HSE06 run on Y3Sc5N8 [P2/m] finished: calculated maximum gap around the Fermi energy = 0.940 eV, calculated ε(lowest unoccupied) − ε(highest occupied) = 0.940 eV
HSE06 run on CuGaSiO4 [I2_12_12_1], point defect v_O^0 (next to 1 Ga and 1 Si), supercell size: 28 atoms finished: calculated maximum gap around the Fermi energy = 2.393 eV, calculated ε(lowest unoccupied) − ε(highest occupied) = 2.393 eV
r2SCAN-L run on bismuth orthosilicate [I-43d], point defect W_Bi, 1 out of 8 finished: calculated maximum gap around the Fermi energy = 2.119 eV, calculated ε(lowest unoccupied) − ε(highest occupied) = 1.793 eV [experiment: undoped Bi4Si3O12 (I-43d): optical gap = 4.35 eV (single crystal, transmission cut-off wavelength)]
N12-SX run on PbSnSeTe [R-3m] finished: calculated maximum gap around the Fermi energy = 0.545 eV, calculated ε(lowest unoccupied) − ε(highest occupied) = 0.545 eV
HSEsol run on MgBi2O6 [P4_2/mnm], point defect Cr_Mg, 1 out of 4 (remark: doubtful: the moment doesn't fit the electron count, so bands are partly filled on this k-mesh) finished: calculated maximum gap around the Fermi energy = 0.339 eV, calculated ε(lowest unoccupied) − ε(highest occupied) = 0.000 eV, total spin moment per cell = 2.75 Bohr magnetons, highest spin magnetic moment among all atomic sites = 2.830 Bohr magnetons [experiment: MgBi2O6 (P42/mnm): optical gap = 1.8 eV (at an unstated temperature, on a degenerate n-type polycrystal)]
HSE06 run on HfZrVS6, In substituting for V in a sheet, 1 in 4 (remark: doubtful: the moment doesn't fit the electron count, so bands are partly filled on this k-mesh) finished: calculated maximum gap around the Fermi energy = 1.036 eV, calculated ε(lowest unoccupied) − ε(highest occupied) = 0.000 eV, total spin moment per cell = 2.974 Bohr magnetons, highest spin magnetic moment among all atomic sites = 1.006 Bohr magnetons
PBEsol run on SnGe4SSe4 [R3m], point defect Pb_Sn, 1 out of 4 finished: calculated maximum gap around the Fermi energy = 0.238 eV, calculated ε(lowest unoccupied) − ε(highest occupied) = 0.238 eV
HSE06 run on Sr2CoGe2O7 [P-42_1m], point defect Cu_Co, 1 out of 4 finished: calculated maximum gap around the Fermi energy = 1.829 eV, calculated ε(lowest unoccupied) − ε(highest occupied) = 0.990 eV, total spin moment per cell = 10 Bohr magnetons, highest spin magnetic moment among all atomic sites = 2.660 Bohr magnetons
HSE06 run on K3TaSeTe3 [R3m], point defect Ti_Ta, 1 out of 4 finished: calculated maximum gap around the Fermi energy = 1.994 eV, calculated ε(lowest unoccupied) − ε(highest occupied) = 0.000 eV
r2SCAN run on Zn2BiSbO6 [R-3], point defect N_O, 1 out of 18 (remark: doubtful: the moment doesn't fit the electron count, so bands are partly filled on this k-mesh) finished: calculated maximum gap around the Fermi energy = 1.925 eV, calculated ε(lowest unoccupied) − ε(highest occupied) = 0.000 eV
Hartree-Fock run on lithium magnesium nitride [F-43m], point defect Pb_Li, 1 out of 16 (remark: doubtful) finished: calculated maximum gap around the Fermi energy = 4.880 eV [experiment: undoped LiMgN (alloy, Fm-3m): band gap = 3.2 eV (photoacoustic spectroscopy)]
HSE06 run on ordered Mg0.75Cd0.25O [Cmmm], point defect In_Cd, 1 out of 4 (remark: doubtful: the cell isn't fully relaxed) finished: calculated maximum gap around the Fermi energy = 3.552 eV, calculated ε(lowest unoccupied) − ε(highest occupied) = 0.000 eV
HSE06+D3(BJ) run on HfSn3S7Se [Cm], point defect Se_Sn^0 (next to 5 S and 1 Se), supercell size: 24 atoms finished: calculated maximum gap around the Fermi energy = 0.688 eV, calculated ε(lowest unoccupied) − ε(highest occupied) = 0.688 eV
DD-RSH-CAM run on Cu2HgBr3I [P1], point defect Te_I, 1 out of 5 (remark: doubtful) finished: calculated maximum gap around the Fermi energy = 1.370 eV, calculated ε(lowest unoccupied) − ε(highest occupied) = 1.370 eV
RS-DDH run on Hf2TiGeO8 [Pmmm], point defect v_Hf^0 (site 1 of 2), supercell size: 36 atoms (remark: doubtful: the moment doesn't fit the electron count, so bands are partly filled on this k-mesh) finished: calculated maximum gap around the Fermi energy = 1.540 eV, calculated ε(lowest unoccupied) − ε(highest occupied) = 0.000 eV, total spin moment per cell = 1.5 Bohr magnetons, highest spin magnetic moment among all atomic sites = 0.515 Bohr magnetons
HSE06 run on Ga6AlSb7 [Cm] finished: calculated maximum gap around the Fermi energy = 0.847 eV, calculated ε(lowest unoccupied) − ε(highest occupied) = 0.847 eV
mBEEF run on IrAlF6 [R-3] finished: calculated maximum gap around the Fermi energy = 2.830 eV, calculated ε(lowest unoccupied) − ε(highest occupied) = 2.830 eV
DD-RSH-CAM run on Ga3Al3PAs5 [Pmm2] finished: calculated maximum gap around the Fermi energy = 2.026 eV, calculated ε(lowest unoccupied) − ε(highest occupied) = 2.026 eV
HSE06 run on CaMnCl6, point defect Mn_Cl^0 in a sheet, supercell size: 32 atoms (remark: doubtful: a label or description may not fit the structure that was computed) finished: calculated maximum gap around the Fermi energy = 1.272 eV, calculated ε(lowest unoccupied) − ε(highest occupied) = 1.272 eV, total spin moment per cell = 20 Bohr magnetons, highest spin magnetic moment among all atomic sites = 4.265 Bohr magnetons
LDA run on ordered W0.75Mo0.25Se2 [P-6m2], point defect S_Se (site 4 of 4), 1 out of 24 finished: calculated maximum gap around the Fermi energy = 0.949 eV, calculated ε(lowest unoccupied) − ε(highest occupied) = 0.949 eV
HSE06 run on FrRb2Au3Bi2 [R-3m], point defect Ge_Bi, 1 out of 8 (remark: doubtful: the step to a band edge, which was taken from another method's bands, may not hold here) finished: calculated maximum gap around the Fermi energy = 0.294 eV
B3PW91 run on BiIO4 [Pca2_1] finished: calculated maximum gap around the Fermi energy = 3.950 eV, calculated ε(lowest unoccupied) − ε(highest occupied) = 3.950 eV [experiment: optical gap = 3.13 eV (orthorhombic, powder, indirect, Tauc plot, UV-vis diffuse reflectance)]
HSE06 run on ordered Hg0.25Zn0.75Te [Pmn2_1], point defect Bi_Hg, 1 out of 4 finished: calculated maximum gap around the Fermi energy = 1.463 eV, calculated ε(lowest unoccupied) − ε(highest occupied) = 0.000 eV
r2SCAN run on Mg3Cd2Zn3S8 [Pm], point defect In_Mg (site 3 of 3), 1 out of 6 (remark: doubtful: the moment doesn't fit the electron count, so bands are partly filled on this k-mesh) finished: calculated maximum gap around the Fermi energy = 1.708 eV, calculated ε(lowest unoccupied) − ε(highest occupied) = 0.000 eV
DD-RSH-CAM run on Ag2B2MnO6 [R-3], point defect Ge_B, 1 out of 8 finished: calculated maximum gap around the Fermi energy = 2.836 eV, calculated ε(lowest unoccupied) − ε(highest occupied) = 2.836 eV, total spin moment per cell = 13 Bohr magnetons, highest spin magnetic moment among all atomic sites = 3.915 Bohr magnetons
r2SCAN+rVV10 run on Bi4V2O11 [P-1] finished: calculated maximum gap around the Fermi energy = 2.369 eV, calculated ε(lowest unoccupied) − ε(highest occupied) = 2.369 eV
HSE06 run on HgZnSSe [Cm], point defect Te_S (next to 1 Hg and 3 Zn), 1 out of 9 finished: calculated maximum gap around the Fermi energy = 0.750 eV, calculated ε(lowest unoccupied) − ε(highest occupied) = 0.750 eV
DSH run on Ba2Lu2O5 [Ima2] finished: calculated maximum gap around the Fermi energy = 5.323 eV, calculated ε(lowest unoccupied) − ε(highest occupied) = 5.323 eV
HSE06 run on Be2Zn4SeTe5 [Cm] finished: calculated maximum gap around the Fermi energy = 2.256 eV, calculated ε(lowest unoccupied) − ε(highest occupied) = 2.256 eV
PBEsol run on carbon nitride imide (HC2N3), point defect Li_i^0, supercell size: 72 atoms finished: calculated maximum gap around the Fermi energy = 4.070 eV, calculated ε(lowest unoccupied) − ε(highest occupied) = 0.000 eV
PBEsol run on Ga7AlP3As5 [Cm] finished: calculated maximum gap around the Fermi energy = 0.921 eV, calculated ε(lowest unoccupied) − ε(highest occupied) = 0.921 eV
MVS run on AgC4N3 [Ima2], Pd substituting for Ag, 1 in 4 finished: calculated maximum gap around the Fermi energy = 1.938 eV, calculated ε(lowest unoccupied) − ε(highest occupied) = 1.021 eV